First-principles data

formula; space group; system; method; remark; calculated bandgap [eV]; measured
2H-WSe2; P63/mmc; -; GW (G0W0@PBE); doubtful; 1.43; band gap = 1.2 eV (layer-type)
Ruddlesden-Popper SnSr2O4; I4/mmm; -1% biaxial strain in the (100) plane; B3LYP; -; 5.05; unstrained SnSr2O4 (Cmce): optical gap = 4.6 eV (roughly, at an unstated temperature, by optical absorption)